Simulation summary

| Crystal | Symmetry | Case | Method | Remark | Result | expt. |
|---|---|---|---|---|---|---|
| LaZrCo2Pb2 | P-3m1 | - | GGA-PBEsol | - | c33 115.6 GPa; c44 60.01 GPa; Poisson's ratio νH in the Hill approximation 0.272; aggregate compressional wave velocity VP 4.045 km s⁻¹; polycrystalline shear wave velocity 2.262 km s⁻¹; θD^el 270.8 K | - |
| tetragonal calcium tin telluride (CaSnTe2) | P4/mmm, no. 123 | - | GGA-PBEsol | - | c33 115.1 GPa; c44 12.67 GPa; Poisson's ratio νH in the Hill approximation 0.265; aggregate compressional wave velocity VP 3.749 km s⁻¹; polycrystalline shear wave velocity 2.119 km s⁻¹; θD^el 222.6 K | - |
| tetragonal As2B3InSb2 | P-4m2, no. 115 | - | HSE06 hybrid DFT | - | c33 187.7 GPa; c44 78.68 GPa; Poisson's ratio νH in the Hill approximation 0.208; theoretical Vickers hardness (Hv, empirical model) 10.56 GPa; aggregate compressional wave velocity VP 5.677 km s⁻¹; polycrystalline shear wave velocity 3.445 km s⁻¹ | - |
| hexagonal intermetallic CaYPd4Zn2 | P-6m2, no. 187 | - | GGA-PBEsol | - | c33 111.6 GPa; c44 34.08 GPa; Poisson's ratio νH in the Hill approximation 0.322; aggregate compressional wave velocity VP 4.198 km s⁻¹; polycrystalline shear wave velocity 2.149 km s⁻¹; θD^el 272.1 K | - |
| HfO2 | P42/nmc | at 7.5 GPa | GGA-PBEsol | - | c33 412.0 GPa; c44 52.17 GPa; Poisson's ratio νH in the Hill approximation 0.320; aggregate compressional wave velocity VP 5.834 km s⁻¹; polycrystalline shear wave velocity 3.004 km s⁻¹; θD^el 458.3 K | HfO2 (P21/c) at ambient pressure: Debye temperature = 484 K (polycrystal, from elastic constants, from sonic-resonance elastic moduli); HfO2 (phase not stated) at ambient pressure: Poisson's ratio = 0.2 |
| tetragonal hafnium titanium silicide (HfTiSi) | P4/nmm, no. 129 | - | HSE06 hybrid DFT | - | c33 313.0 GPa; c44 100.8 GPa; Poisson's ratio νH in the Hill approximation 0.282 | - |
| tetragonal As2In5P3 | I-4m2, no. 119 | - | GGA-PBEsol | - | c33 87.80 GPa; c44 39.41 GPa; Poisson's ratio νH in the Hill approximation 0.293; theoretical Vickers hardness (Hv, empirical model) 4.506 GPa; aggregate compressional wave velocity VP 4.459 km s⁻¹; polycrystalline shear wave velocity 2.413 km s⁻¹ | - |
| Co2AlGe2 | P-3m1 | - | DFT-LDA | - | c33 379.5 GPa; c44 64.88 GPa; Poisson's ratio νH in the Hill approximation 0.300; aggregate compressional wave velocity VP 6.014 km s⁻¹; polycrystalline shear wave velocity 3.214 km s⁻¹; θD^el 454.9 K | - |
| tetragonal intermetallic BaMg2AgAu | I4mm, no. 107 | - | GGA-PBEsol | - | c33 67.68 GPa; c44 21.01 GPa; Drude ħω_p (rms average over x, y and z) 4.683 eV; basal-plane Drude plasma energy ħω_p 4.806 eV; Drude ħω_p (c-axis component) 4.425 eV; direction-averaged resistivity scaling figure of merit (ρ0λ) 15.57 10⁻¹⁶ Ω m² | - |
| tetragonal intermetallic NbMo4Pt2Cu | P-4m2, no. 115 | - | GGA-PBEsol | - | c33 470.9 GPa; c44 40.12 GPa; Poisson's ratio νH in the Hill approximation 0.364; aggregate compressional wave velocity VP 5.362 km s⁻¹; polycrystalline shear wave velocity 2.479 km s⁻¹; θD^el 336.4 K | - |
| hexagonal intermetallic Ti3Cu4Ga2 | P-62m, no. 189 | - | GGA-PBEsol | - | c33 157.3 GPa; c44 94.31 GPa; Poisson's ratio νH in the Hill approximation 0.336; aggregate compressional wave velocity VP 5.511 km s⁻¹; polycrystalline shear wave velocity 2.740 km s⁻¹; θD^el 381.0 K | - |
| rhombohedral BaO3Ti | - | at a pressure of 8 GPa | GGA-PBEsol | - | c33 352.3 GPa; c44 80.93 GPa; Poisson's ratio νH in the Hill approximation 0.276; aggregate compressional wave velocity VP 7.011 km s⁻¹; polycrystalline shear wave velocity 3.901 km s⁻¹; θD^el 564.3 K | BaO3Ti (P4mm) at ambient pressure: Poisson's ratio = 0.3 (ceramic, approximate value), longitudinal speed of sound = 5.3 km/s (piezoelectric transducer material), transverse speed of sound = 3.16 km/s (298 K, poled ceramic, constant D) |
| rhombohedral CaINSr | R-3m, no. 166 | - | DFT-LDA | - | c33 103.6 GPa; c44 32.44 GPa; Poisson's ratio νH in the Hill approximation 0.246; aggregate compressional wave velocity VP 4.676 km s⁻¹; polycrystalline shear wave velocity 2.714 km s⁻¹; θD^el 314.3 K | - |
| rhombohedral intermetallic Mg2Sc2Ag3 | R-3m, no. 166 | - | GGA-PBEsol | - | c33 100.3 GPa; c44 21.29 GPa; Poisson's ratio νH in the Hill approximation 0.329; aggregate compressional wave velocity VP 4.264 km s⁻¹; polycrystalline shear wave velocity 2.151 km s⁻¹; θD^el 264.3 K | - |
| trigonal cesium lead aluminum chloride (CsPbAlCl6) | P312, no. 149 | - | GGA-PBEsol | - | c33 14.14 GPa; c44 5.92 GPa; Poisson's ratio νH in the Hill approximation 0.367; aggregate compressional wave velocity VP 2.561 km s⁻¹; polycrystalline shear wave velocity 1.172 km s⁻¹; θD^el 121.6 K | - |
| tetragonal intermetallic NbAg4 | I4/m, no. 87 | - | GGA-PBEsol | - | c33 174.3 GPa; c44 56.02 GPa; Poisson's ratio νH in the Hill approximation 0.379; aggregate compressional wave velocity VP 4.302 km s⁻¹; polycrystalline shear wave velocity 1.901 km s⁻¹; θD^el 249.8 K | - |
| Mo3S3Se2Te | P3m1 | - | GFN1-xTB (tight binding) | doubtful: it relaxed to a cell whose proportions differ from the given one's by over 8% | c33 97.50 GPa; c44 15.65 GPa; Poisson's ratio νH in the Hill approximation 0.271 | - |
| tetragonal barium iron carbide (BaFe2C2) | I4/mmm, no. 139 | - | SOGGA | - | c33 181.4 GPa; c44 39.77 GPa; Poisson's ratio νH in the Hill approximation 0.271; aggregate compressional wave velocity VP 5.827 km s⁻¹; polycrystalline shear wave velocity 3.265 km s⁻¹; θD^el 456.3 K | - |
| hexagonal tin nickel germanide (SnNi3Ge2) | P6/mmm, no. 191 | - | GGA-PBEsol | - | c33 250.6 GPa; c44 59.17 GPa; Poisson's ratio νH in the Hill approximation 0.312; aggregate compressional wave velocity VP 5.259 km s⁻¹; polycrystalline shear wave velocity 2.751 km s⁻¹; θD^el 374.8 K | - |
| trigonal niobium tin selenide (Nb2SnSe6) | P-3m1, no. 164 | - | HSE06+D3(BJ) | - | c33 67.62 GPa; c44 23.38 GPa; Poisson's ratio νH in the Hill approximation 0.226 | - |
| trigonal intermetallic Ti3TaSn2 | P-3m1, no. 164 | - | HSE06 hybrid DFT | - | c33 240.0 GPa; c44 58.78 GPa; Poisson's ratio νH in the Hill approximation 0.315; aggregate compressional wave velocity VP 5.053 km s⁻¹; polycrystalline shear wave velocity 2.629 km s⁻¹; θD^el 334.5 K | - |
| rhombohedral intermetallic Sr2RuGa | R3m, no. 160 | - | GGA-PBEsol | - | c33 23.81 GPa; c44 4.08 GPa; Drude ħω_p (rms average over x, y and z) 3.511 eV; basal-plane Drude plasma energy ħω_p 3.630 eV; Drude ħω_p (c-axis component) 3.262 eV; direction-averaged resistivity scaling figure of merit (ρ0λ) 16.06 10⁻¹⁶ Ω m² | - |
| tetragonal intermetallic HfTaCu | P4/nmm, no. 129 | - | r2SCAN meta-GGA | - | c33 225.7 GPa; c44 68.83 GPa; Poisson's ratio νH in the Hill approximation 0.326; aggregate compressional wave velocity VP 4.123 km s⁻¹; polycrystalline shear wave velocity 2.094 km s⁻¹; θD^el 271.0 K | - |
| hexagonal zirconium silver aluminum silicide (Zr3AgAl3Si2) | P-62m, no. 189 | - | GGA-PBEsol | - | c33 188.4 GPa; c44 88.32 GPa; Poisson's ratio νH in the Hill approximation 0.322; aggregate compressional wave velocity VP 6.011 km s⁻¹; polycrystalline shear wave velocity 3.083 km s⁻¹; θD^el 399.6 K | - |